ZrTi2Pb2Sn2 (space group Fmmm, No. 69) by PET-MAD-S 1.6 (machine-learned potential) -> volume 23 Å³ per atom
alpha-quartz silicon dioxide (space group P3221, No. 154), +1.2% equibiaxial strain in (0001) by PET-OMat-S (machine-learned potential) -> volume 14 Å³ per atom [experiment: unstrained SiO2 (P3121): volume 12.58 Å³/atom (diffraction)]
Mn2AgTe4 (space group Fd-3m, No. 227) by PET-OMat-S (machine-learned potential) -> frequency of the lowest Γ-point optical mode (negative values denote imaginary frequencies) 45.60 cm-1
Al3B5Sb8 (space group P3m1, No. 156) by PBE+D3(BJ) -> ΔEf 0.4 eV/atom